Simulation summary

Task: estimate the vdW-DF-C09 result for KFeO6I (P312, #149) (at a pressure of 5 GPa).
Answer: maximum atom-resolved spin moment 1.627 μ_B

Q: What does N12 give for CrAs2 (Pnn2, #34)?
A: The maximum atom-resolved spin moment is 1.835 μ_B.

Task: estimate the optB86b-vdW result for CsRuO3 (P2_1/c, #14) (remark: not the ground state; doubtful).
Answer: maximum atom-resolved spin moment 0.148 μ_B

Task: estimate the PBEsol result for CrRh2Se4 (C2/m, #12) (magnetic ordering: 120° spiral).
Answer: maximum atom-resolved spin moment 2.613 μ_B

Task: estimate the r2SCAN result for CuMnO2 (P-1, #2).
Answer: maximum atom-resolved spin moment 3.699 μ_B
When it is measured, the ordered moment is 3.05 μB (triclinic, magnetically ordered, powder, for Mn, earlier neutron diffraction).

Q: What does HSE06 give for Hf2TiCrN4 (Imma, #74) (Imma atomic arrangement with 62% mixed pairs)?
A: The maximum atom-resolved spin moment is 2.537 μ_B.

Q: What does N12 give for defect chalcopyrite MnGa2Se4 (+1% [001] uniaxial strain)?
A: The maximum atom-resolved spin moment is 4.084 μ_B, the 50th-percentile optical transition energy is 4.491 eV, the E_strain is 0.253 meV/atom and the applied uniaxial stress (σ > 0 for tension) is 0.361 GPa.
When unstrained MnGa2Se4 (I-4) is measured, the ordered moment is 4.8 μB (for Mn, neutron powder diffraction at 4.2 and 3 K).

Q: What does MS2 give for BaOsSbO6 (P312, #149)?
A: The maximum atom-resolved spin moment is 1.960 μ_B.

Q: What does r2SCAN give for CrAl (Fd-3m) (-1.5% biaxial strain in the (110) plane)?
A: The maximum atom-resolved spin moment is 2.746 μ_B, the orbital contribution to the magnetic moment of the most magnetic element is -0.011 μ_B, the E_strain is 5.472 meV/atom and the average in-plane stress (tensile positive) is -4.382 GPa.

Task: estimate the r2SCAN+D3(BJ) result for NbVI6 (P-31m, #162) (+0.75% [11-20] uniaxial strain).
Answer: maximum atom-resolved spin moment 2.467 μ_B, E_strain 0.094 meV/atom and applied uniaxial stress (σ > 0 for tension) 0.154 GPa

Task: estimate the BEEF-vdW result for Ba4ZrSn2RuO12 (R-3m, #166).
Answer: maximum atom-resolved spin moment 1.416 μ_B

Task: estimate the SCAN result for KCdCrBr6 (P312) (+1% biaxial strain in the (0001) plane).
Answer: maximum atom-resolved spin moment 2.964 μ_B

Task: estimate the r2SCAN+rVV10+SOC result for C10H22MnN4O16P4 (P-1, #2) (at a pressure of 7.5 GPa).
Answer: maximum atom-resolved spin moment 4.546 μ_B and magnitude of the largest atomic orbital magnetic moment 0.001 μ_B

Q: What does PBEsol give for NdAgSeTe (R-3m, #166)?
A: The maximum atom-resolved spin moment is 2.951 μ_B.

Task: estimate the PBEsol result for Mg4VO5 (I4/m, #87) (parallel spins).
Answer: maximum atom-resolved spin moment 2.540 μ_B

Q: What does PBEsol+SOC give for MnNiCl6 (P-31m)?
A: The maximum atom-resolved spin moment is 2.764 μ_B and the magnitude of the largest atomic orbital magnetic moment is 0.124 μ_B.